calcium iodate (C2/c, no. 15) by DFT (r2SCAN) -> cell volume per atom 16.4 Å³ per atom; vs measured: Ca(IO3)2 (P21/c): volume = 15.66 Å³/atom (diffraction)